Compound	Space group	Method	Remark	Result	observed
Li2Ru4Ga3	I4/mmm	r2SCAN+rVV10	-	largest local moment 1.07 μB; saturation magnetisation μ_0M_s 0.00 T; modulus of the electron spin polarization P(EF) 0.00 %; energy by which FM order is favored over the best competing order -15 meV per magnetic atom	-
Ca-Fe-Ga compound CaFe3Ga2	P6/mmm, #191	DFT-r2SCAN	the magnetic order is undecided	largest local moment 2.56 μB; saturation magnetisation μ_0M_s 0.84 T; modulus of the electron spin polarization P(EF) 47 %; energy by which FM order is favored over the best competing order 2 meV per magnetic atom	-
Lu2Mn3O6	P-1	DFT-r2SCAN	-	largest local moment 4.10 μB; saturation magnetisation μ_0M_s 0.00 T; energy by which FM order is favored over the best competing order -75 meV per magnetic atom	-
Ca8Mn7Si17O48	P1	r2SCAN+U	the magnetic order is undecided	largest local moment 4.22 μB; saturation magnetisation μ_0M_s 0.06 T; energy by which FM order is favored over the best competing order -6.8 meV per magnetic atom	-
tantalum vanadium aluminum boride (TaVAl2B8)	Pmma, #51	DFT-r2SCAN	-	largest local moment 0.78 μB; saturation magnetisation μ_0M_s 0.00 T; modulus of the electron spin polarization P(EF) 0.00 %; energy by which FM order is favored over the best competing order -36 meV per magnetic atom	-
Ca8Ni15SiO24(O2)8	Cm, #8	r2SCAN+U	the magnetic order is undecided	largest local moment 1.17 μB; saturation magnetisation μ_0M_s 0.00 T; modulus of the electron spin polarization P(EF) 0.00 %; energy by which FM order is favored over the best competing order -1 meV per magnetic atom	-
C2/c FeSiO3 clinopyroxene	-	r2SCAN+U	-	largest local moment 3.51 μB; saturation magnetisation μ_0M_s 0.00 T; energy by which FM order is favored over the best competing order -1 meV per magnetic atom	-
La16Ni7VO24F16	P-1, #2	r2SCAN+U	the magnetic order is undecided	largest local moment 1.68 μB; saturation magnetisation μ_0M_s 0.07 T; energy by which FM order is favored over the best competing order -45.5 meV per magnetic atom	-
cesium scandium carbide (CsSc26C20)	Fm-3m, #225	DFT-r2SCAN	the magnetic order is undecided	largest local moment 0.14 μB; saturation magnetisation μ_0M_s 0.03 T; modulus of the electron spin polarization P(EF) 4 %	-
CsTi2W8Si20N40	Pm	DFT-r2SCAN	the magnetic order is undecided	largest local moment 0.09 μB; saturation magnetisation μ_0M_s 0.01 T; modulus of the electron spin polarization P(EF) 1 %	-
titanium niobium gallium antimonide (TiNb8Ga8Sb7)	P4mm, #99	r2SCAN+rVV10	the magnetic order is undecided	largest local moment 0.52 μB; saturation magnetisation μ_0M_s 0.00 T; modulus of the electron spin polarization P(EF) 0.00 %; energy by which FM order is favored over the best competing order -3 meV per magnetic atom	-
silver vanadium molybdenum fluoride (Ag8V7MoF48)	C2/m, #12	DFT-r2SCAN	the magnetic order is undecided	largest local moment 0.43 μB; saturation magnetisation μ_0M_s 0.01 T; energy by which FM order is favored over the best competing order 0.0 meV per magnetic atom	-
Mn2Sb2O7	Fd-3m, #227	r2SCAN+U	-	largest local moment 4.31 μB; saturation magnetisation μ_0M_s 0.00 T; energy by which FM order is favored over the best competing order -5 meV per magnetic atom	-
AlVO(PO4)	C2/c, #15	DFT-HSE06	-	largest local moment 2.22 μB; saturation magnetisation μ_0M_s 0.00 T; energy by which FM order is favored over the best competing order -29 meV per magnetic atom	-
Gd2O3	R-3m	DFT-r2SCAN	-	largest local moment 6.83 μB; saturation magnetisation μ_0M_s 0.00 T; energy by which FM order is favored over the best competing order -5 meV per magnetic atom	-
scheelite-type GdVO4	-	DFT-r2SCAN	-	largest local moment 6.89 μB; saturation magnetisation μ_0M_s 0.00 T; energy by which FM order is favored over the best competing order -1 meV per magnetic atom	-
Gd2YMg2Si3O11N	I-4, #82	DFT-r2SCAN	the magnetic order is undecided	largest local moment 6.86 μB; saturation magnetisation μ_0M_s 0.00 T; energy by which FM order is favored over the best competing order 0.0 meV per magnetic atom	-
La2NiO4	P42/ncm	DFT-HSE06	-	largest local moment 1.64 μB; saturation magnetisation μ_0M_s 0.00 T; energy by which FM order is favored over the best competing order -113 meV per magnetic atom	ordered moment 1.7 μB (for Ni, roughly)
copper magnesium oxide (Cu3MgO4)	P4_2/m, #84	r2SCAN+U	-	largest local moment 0.60 μB; saturation magnetisation μ_0M_s 0.00 T; energy by which FM order is favored over the best competing order -71 meV per magnetic atom	-
Fe-Pt compound FePt8	I4/mmm, #139	DFT-r2SCAN	-	largest local moment 3.58 μB; saturation magnetisation μ_0M_s 0.51 T; modulus of the electron spin polarization P(EF) 4 %; energy by which FM order is favored over the best competing order 44 meV per magnetic atom	-
manganese titanium nitride (MnTi2N3)	I4/mmm, #139	DFT-r2SCAN	-	largest local moment 3.48 μB; saturation magnetisation μ_0M_s 0.00 T; modulus of the electron spin polarization P(EF) 0.00 %; energy by which FM order is favored over the best competing order -85 meV per magnetic atom	-
gadolinium copper oxide (GdCu2O4)	C2/c, #15	DFT-r2SCAN	-	largest local moment 6.89 μB; saturation magnetisation μ_0M_s 0.00 T; energy by which FM order is favored over the best competing order -2 meV per magnetic atom	-
potassium vanadium oxide (K2V2O5)	Pbam, #55	DFT-r2SCAN	the magnetic order is undecided	largest local moment 0.71 μB; saturation magnetisation μ_0M_s 0.17 T; modulus of the electron spin polarization P(EF) 100 %; energy by which FM order is favored over the best competing order 2 meV per magnetic atom	-
MgNiSiO4 olivine	-	r2SCAN+U	-	largest local moment 1.70 μB; saturation magnetisation μ_0M_s 0.00 T; energy by which FM order is favored over the best competing order -1 meV per magnetic atom	-